Computed values

crystal & space group & case & theory & result & observed \\
\hline
CaNiZnP2 & I-4m2, No. 119 & - & GGA-PBEsol & lattice parameter a 3.860 Å; cell parameter along the c axis 10.37 Å; volumetric mass density 4.860 g/cc; mean NN distance 2.481 Å; minimum atomic pair distance r_min 2.350 Å & - \\
TiVO4(010) surface & Cmmm, No. 65 & 13.0 Å film & GGA-PBEsol & surface formation energy 0.40 J m-2 & - \\
ordered Al0.75Ga0.25As & Cm, No. 8 & - & HSE06@PBE & computed electronic band gap 1.84 eV & Al0.75Ga0.25As (alloy, F-43m): band gap 2.0 eV (300 K, indirect, Schottky barrier photoresponse) \\
β-BiI & - & Te_I center (site 1 of 2), 8.33% Te & r2SCAN+D3(BJ) & lattice parameter a 14.58 Å; lattice parameter b 4.374 Å; cell parameter along the c axis 10.71 Å; average bond length at the dopant site (2 nearest neighbors) 2.935 Å; volume change per atom -0.693 % & - \\
CaCuF4 & I4/mcm, No. 140 & - & GGA-PBE & lattice parameter a 5.493 Å; cell parameter along the c axis 10.43 Å & a = 5.377, c = 10.32 Å (diffraction) \\
CuInSSe(010) surface & Cc, No. 9 & 8.1 Å film & GGA-PBE & mean NN distance 2.364 Å; geometric slab thickness excluding atomic radii 6.443 Å; minimum atomic pair distance r_min 2.225 Å & - \\
TaSi3C4(11-20) surface & P3m1, No. 156 & 6.3 Å film & GGA-PBEsol & EA 4.22 eV & - \\
Ca3GaAl2Sb(100) surface & Imm2, No. 44 & 4.3 Å film & GGA-PBE & mean density of states in a window of roughly ±0.2 eV centred on E_F 0.714 states/eV per atom & - \\